formula & symmetry & system & experiment & functional & remark & result \\
\hline
C₁₂F₈N₄O₂ & C2/m & - & - & r2SCAN+D3(BJ) & - & D_calc 2.121 g/cm^3; avg. NN distance rNN 1.305 Å; unit cell dimension a 10.17 Å; b-axis length 5.761 Å; c lattice constant 10.27 Å; lattice parameter β (conventional cell) 91.33 degrees \\
BaNiP₄Pd & I4̄m2 & -1% uniaxial strain parallel to [100] & - & HSEsol & - & calculated band-gap energy 0.00 eV \\
CrMo2C2 & R-3m & - & - & HISS & - & electronic density of states near the Fermi level (within about 0.2 eV) 0.317 states/eV per atom; spin polarisation in the vicinity of the Fermi level -35.74 %; maximum spin magnetic moment on a single atom 2.518 Bohr magnetons \\
BaCaAg2As2 & P-3m1 & -1.5% uniaxial strain along [11-20] & - & r2SCAN0 & - & calculated band-gap energy 1.38 eV \\
FeNi5Au2N2 & I4/mmm & - & - & HSE06 hybrid DFT & - & total magnetic moment per atom 0.56 μ_B/atom \\
AlBaInO₄ & I4mm & - & - & vdW-DF-cx & - & atomic volume 13.1 A^3/atom \\
SiBr4 & C2/c & - & - & HSE06+D3 & - & mean first-shell distance at the Br site 2.190 Å \\
CuHg2AlSe4 & Cm & -1% uniaxial strain along [001] & - & r2SCAN meta-GGA & - & atomic volume 25.3 A^3/atom \\
BeCdGe2As4 & I-42m & - & - & PET-MAD-S 1.6 (machine-learned potential) & - & compression modulus 65 GPa \\
Co₅Ir & P4/mmm & - & - & PBEsol+SOC & - & total magnetic moment per atom 1.28 μ_B/atom \\
PdSe₂Zr₆ & P6̄2m & - & - & HSE06 hybrid DFT & - & second-order elastic constant C33 198.3 GPa; second-order elastic constant C44 73.18 GPa; polycrystalline Poisson's ratio ν (Hill average) 0.283; vL (polycrystal) 5.391 km/s; polycrystalline transverse sound velocity 2.967 km/s; θD from the mean sound velocity 363.4 K \\
nickel ditelluride & Pa3̄ & - & NiTe2 (P-3m1): bulk modulus = 53.3 GPa (synchrotron powder XRD at room temperature) & r2SCAN meta-GGA & - & compression modulus 82 GPa \\
CH₄N₂O & P4̄2₁m & at 3 GPa & CH4N2O (P-421m) at ambient pressure: volume = 9.09 Å³/atom (60 K, diffraction) & r2SCAN+rVV10 & - & atomic volume 7.8 A^3/atom \\
Pd₇V & I4/mmm & (110) plane strained biaxially by +1% & - & PET-MAD-S 1.6 (machine-learned potential) & - & atomic volume 14.8 A^3/atom \\
F₆MoPb & P312 & -3% uniaxial strain parallel to [0001] & - & LAK & - & total magnetic moment per atom 0.25 μ_B/atom \\
trirutile lithium hexafluorotitanate & - & (100) plane strained biaxially by +2.4% & - & DFT (PBEsol) & - & calculated smallest direct gap 4.556 eV \\
AgBa₂Pt₃Sn₄ & P4̄m2 & - & - & AM05 & - & atomic volume 24.0 A^3/atom \\
AlIn₂N₆Sc₃ & Pm & - & - & MACE-MPA-0+D3(BJ) (machine-learned potential) & - & G_Hill 121.3 GPa; E_Hill 304.5 GPa; polycrystalline Poisson's ratio ν (Hill average) 0.255; vL (polycrystal) 7.930 km/s; polycrystalline transverse sound velocity 4.545 km/s; θD from the mean sound velocity 671.7 K \\
AlNi₂Pt₃ & Cmmm & - & - & SevenNet-0 (machine-learned potential) & - & ΔEf -0.44 eV/atom \\
Hf3Pt2NiSi3 & Imm2 & - & - & r2SCAN meta-GGA & - & electron effective mass m* 0.92 mₑ \\
MgCd2Hg2Te5 & Imm2 & +1.5% biaxial strain in the (001) plane & - & GW (G0W0@r2SCAN) & - & calculated band-gap energy 0.94 eV \\
Ta₄Ti₅ & I4/mmm & - & - & DFT (PBEsol) & - & ΔEf 0.08 eV/atom \\
NiSbSe₄ & C2/m & - & - & r2SCAN+rVV10 & - & shortest center-to-vertex distance in the Se coordination polyhedron 2.414 Å; longest Se bond length in the first coordination shell 2.449 Å \\
BiIn₂Se & R3̄m & - & - & r2SCAN meta-GGA & doubtful & energy relative to the C2/m ordering 39.10 meV/atom \\